Ta2NbCN2 (P3m1) | GGA-PBE | mean atomic volume: 11 Å³ per atom
Cr$_9$LaGe$_4$ (I4/mcm, No. 140) | GGA-PBE | mean atomic volume: 14 Å³ per atom
wurtzite ZnTe (P6$_3$mc, No. 186), -1% axial strain in the [0001] direction | GGA-PBEsol | mean atomic volume: 28 Å³ per atom [experiment: unstrained ZnTe (P63mc): volume = 27.59 Å³/atom (diffraction)]
VTa$_2$C$_3$ (P-3m1, No. 164) | MACE-MPA-0 (machine-learned potential) | mean atomic volume: 11 Å³ per atom
Al$_3$Ga$_4$ScN$_8$ (Pm, No. 6), -3% axial strain in the [100] direction | GGA-PBEsol | mean atomic volume: 11 Å³ per atom
AlB7N8 (P-6m2), at 3 GPa | r²SCAN+D3(BJ) | mean atomic volume: 9 Å³ per atom
MoTa$_3$S$_6$ (R3, No. 146) | PET-OMAD-S (machine-learned potential) | mean atomic volume: 17 Å³ per atom
rock-salt LaTe (Fm-3m) | SCAN | mean atomic volume: 34 Å³ per atom [experiment: volume = 32.91 Å³/atom (diffraction)]
cubic SrVO3 (Pm-3m) | GGA-PBE | mean atomic volume: 12 Å³ per atom [experiment: volume = 11.32 Å³/atom (diffraction)]
WGeSiS$_6$ (P2, No. 3) | GGA-PBE (remark: doubtful) | mean atomic volume: 33 Å³ per atom
CdZn3S2Te2 (Cmm2), -1% biaxial strain in the (010) plane | PBE+D3 | mean atomic volume: 26 Å³ per atom
PbSi4CGe4 (Imm2) | r²SCAN | mean atomic volume: 21 Å³ per atom